Computed values

Q: What does r2SCAN meta-GGA give for Nb substituting for Ta in GaTa4Se8 [F-43m] (25% Nb)?
A: The unit-cell parameter a is 10.46 angstrom, the ⟨d⟩ from the doped site to its 9 NNs is 2.776 angstrom and the volumetric strain based on volume per atom is 0.405 %.

Task: estimate the DFT-LDA result for a (110)-oriented chalcopyrite CuGaS$_2$ surface [I$\bar{4}$2d, #122] (7.6 Å thick).
Answer: E$_{vac}$ − E$_{CBM}$ 4.25 eV

Task: estimate the optB88-vdW result for a neutral Re vacancy in NbReSi [P31m] (27-atom cell).
Answer: density of electronic states g(E) within roughly 0.4 eV on either side of the Fermi level 0.487 states/eV per atom

Q: What does DFT-LDA give for a neutral Ca vacancy in CaAl2Si2 [P-3m1] (under +1% of biaxial strain in the (0001) plane, 30-atom cell)?
A: The density of electronic states g(E) within roughly 0.4 eV on either side of the Fermi level is 0.256 states/eV per atom.

Task: estimate the DFT (PBEsol) result for ordered InP$_{0.25}$As$_{0.75}$ [Amm2, #38].
Answer: compression modulus 58 GPa

Q: What does PET-OMat-S+D3(BJ) (machine-learned potential) give for Cd1 Cl2 [R$\bar{3}$m, #166]?
A: The cell volume per atom is 25.2 Å3/atom.
When it is measured, the volume is 24.94 Å³/atom (diffraction).

Task: estimate the r2SCAN meta-GGA result for a neutral Ti interstitial in Ti3Mo3C2P4 [P-3m1] (48-atom cell).
Answer: density of electronic states g(E) within roughly 0.4 eV on either side of the Fermi level 0.399 states/eV per atom

Task: estimate the LAK result for YInAl10N12 [P-1].
Answer: enthalpy of mixing ΔH$_{mix}$ from the C2/m end members YAl$_5$N$_6$ and InAl$_5$N$_6$ -4.035 meV atom⁻¹